Within WC, PbBa$_{2}$Te$_{3}$ (P$\bar{3}$m1, trigonal) ((0001) biaxial strain, ε = +2%) is found to have a calculated band gap of 1.41 eV.
RuSc$_{2}$Mg (P4/mmm, tetragonal) was studied in r²SCAN, where its formation energy equals -0.44 eV/atom.
ordered Hf$_{1.5}$Zr$_{1.5}$Ru$_{2}$Ir (P4/mmm, tetragonal) was studied in r2SCAN+rVV10, where its formation energy equals -0.82 eV/atom.
Cu$_{2}$Ni$_{7}$ (C2/m, monoclinic) was studied in EAM (force field), where its lowest optical phonon at the zone centre (negative if imaginary) equals 160.7 cm⁻¹.
Al$_{5}$Ir$_{2}$Nb (I4/mmm, tetragonal) (same cell size and shape as NbNi$_{2}$Al$_{5}$) was studied in r²SCAN, where its density of states within about 0.2 eV of the Fermi level equals 0.095 states/eV per atom, its shear modulus (Hill average) equals 138.0 GPa, its Young's modulus (Hill average) equals 345.6 GPa, its elastic constant C11 equals 409.7 GPa, its elastic constant C12 equals 155.4 GPa and its elastic constant C13 equals 158.8 GPa.
Within LDA, Ag$_{2}$SrTe$_{2}$ (I4/mmm, tetragonal) is found to have a hole mass (harmonic mean over directions) of 0.427 m_e.
InSbS$_{3}$Se (P1, triclinic) was studied in PET-OMat-S (machine-learned potential) (remark: without LO-TO splitting), where its highest zone-center phonon frequency equals 352 cm-1.
Within TM, HgCu$_{2}$SiS$_{3}$Se (Cm, monoclinic) is found to have a formation energy of -0.34 eV/atom.
La2Lu2Ge2O (I4/mmm) was studied in r²SCAN, where its density of states within about 0.2 eV of the Fermi level equals 0.944 states/eV per atom, its shear modulus (Hill average) equals 47.17 GPa, its Young's modulus (Hill average) equals 118.7 GPa, its elastic constant C11 equals 168.7 GPa, its elastic constant C12 equals 57.91 GPa and its elastic constant C13 equals 36.67 GPa.
Within BEEF-vdW, RhMnZrGe (F$\bar{4}$3m, cubic) is found to have a bulk modulus of 178 GPa.
Within WC, Cu$_{6}$Ta$_{7}$ (R$\bar{3}$m, rhombohedral) is found to have a calculated band gap of 0.00 eV.
Within HSE06, Ni2Cu4Al9 (P-3m1) (remark: doubtful: it includes the strain energy of another functional's geometry) is found to have a formation energy of -0.37 eV/atom.
ordered Hf$_{0.5}$Zr$_{1.5}$MoSi$_{2}$ (Cm, monoclinic) was studied in HSE06, where its density of states within about 0.4 eV of the Fermi level equals 0.275 states/eV per atom.
Within HSE12s, AgRh$_{7}$ (Fm$\bar{3}$m, cubic) is found to have a calculated band gap of 0.00 eV.
BiAsSb$_{2}$S$_{3}$Te$_{3}$ (Pm, monoclinic) was studied in PET-MAD-S 1.6+D3(BJ) (machine-learned potential), where its lowest optical phonon at the zone centre (negative if imaginary) equals -109.0 cm⁻¹.
CoFe$_{3}$ (P2/m, monoclinic) was studied in rev-vdW-DF2, where its volume equals 11.2 Å³/atom.
Within r²SCAN, LaBiIn2O6 (P-6m2) is found to have a formation energy of -2.16 eV/atom.
Within PBEsol, Fe3Pt2Ni (C2/m) (at 6 GPa) is found to have a net magnetic moment of 1.58 μB/atom.
Within PBEsol, CoFe$_{2}$Cu$_{3}$ (Pm, monoclinic) (under an applied pressure of 2 GPa) is found to have a net magnetic moment of 1.09 μB/atom.
Within r²SCAN, PdLa$_{2}$As$_{2}$ (P6$_{3}$/mmc, hexagonal) (under an applied pressure of 1.5 GPa) is found to have a density of states within about 0.2 eV of the Fermi level of 0.178 states/eV per atom.
Within CHGNet 0.3.0 (machine-learned potential), Ni$_{3}$Ir$_{5}$ (I$\bar{4}$m2, tetragonal) ((001) biaxial strain, ε = -0.8%) is found to have a volume of 13.1 Å³/atom.
Within revTPSS, 1T-PdSe$_{2}$ (P$\bar{3}$m1, trigonal) (-1.2% uniaxial deformation along [0001]) is found to have a volume of 19.7 Å³/atom. As measured, unstrained PdSe2 (Pbca) has a volume of 21.20 Å³/atom (diffraction).
Within B3PW91, rhombohedral NbKO$_{3}$ ((10$\bar{1}$0) biaxial strain, ε = -2%) is found to have a calculated band gap of 3.27 eV.
Within r2SCAN+rVV10, ordered Ga$_{0.5}$Al$_{0.5}$B$_{3}$N$_{4}$ (Pmm2, orthorhombic) (under an applied pressure of 1 GPa) is found to have a volume of 9.7 Å³/atom.